Task: estimate the r²SCAN, with independent particles result for NaCaLa6Al12Th8Si12O20 (R-3m, #166) (gap: HSE06, wavelength: 365, period: 100, width: 30, height: 150).
Answer: film refractive index at 365 nm 3.17 and 365 nm k value of the film 2.09

Q: What does HSE06 hybrid DFT give for WMoS4 (Pmma)?
A: The calculated lowest direct bandgap is 2.05 eV.
Experiment gives Mo0.5W0.5S2 (alloy, 2H, P63/mmc) a smallest direct gap of 1.94 eV (80 K, reflectance spectroscopy).

Task: estimate the r2SCAN meta-GGA result for YZnGa (10-12) (P6_3mc, #186).
Answer: E_surf 1.29 J/m²

Task: estimate the phonons at Γ and the response to a field (r²SCAN+rVV10) result for PbS3 (P21/m).
Answer: AMSET input static dielectric constant ε0 24.7 and effective PO phonon energy ħω_PO 24 meV

Task: estimate the phonons at Γ and the response to a field (r²SCAN+rVV10) result for PbSnS2 (P21/m) (temperature: 600, bands: hse06, carriers: electrons, doping: 19).
Answer: AMSET input static dielectric constant ε0 32.3 and effective PO phonon energy ħω_PO 30 meV

Task: estimate the AMSET without the carriers' screening of phonons (r²SCAN's bands fitted to HSE06's, with spin-orbit coupling) result for Ba4PdAs2 (Cc, #9).
Answer: electron mobility at 600 K (AMSET) 4 cm²/(V s), AMSET-calculated power factor (PF) at 600 K, maximised over electron concentration 5.1 μW/(cm K²), Seebeck coefficient calculated with AMSET at 600 K and an electron concentration of 10¹⁹ cm⁻³ -462 uV/K, maximum n-type thermoelectric figure of merit at 600 K for an assumed κL 0.28, AMSET electron mobility along the second-best axis at 600 K 3 cm²/(V s) and polar optical phonon scattering rate of electrons in the pure crystal at 600 K 313.9 per ps

Q: What does r²SCAN+rVV10 give for Sr3ON4 (I4/mmm)?
A: The density is 4.39 g/cc, the energy relative to competing phases is 86 meV per atom and the cohesive energy is 4.71 eV atom⁻¹.

Task: estimate the r²SCAN+rVV10 result for Cs2Cd3Te4 (P2/c).
Answer: K0 20 GPa

Task: estimate the an optimally tuned hybrid (PBE-based, with a spin-orbit correction) result for Ba3TeO6 (Cc).
Answer: calculated Eg^dir − Eg (optimally tuned hybrid) 0.00 eV

Task: estimate the HSE06 hybrid DFT result for BeSi2O5 (P2/c, #13).
Answer: calculated band gap 7.62 eV

Task: estimate the isotropic Eliashberg theory in r²SCAN result for TlCu4TeSe2 (P4/mmm, #123).
Answer: r2SCAN superconducting transition temperature from isotropic Eliashberg theory 0.0 K

Task: estimate the r2SCAN meta-GGA result for HfTi2C3 (P-3m1, #164).
Answer: electrical resistivity at 300 K 13.4 μΩ·cm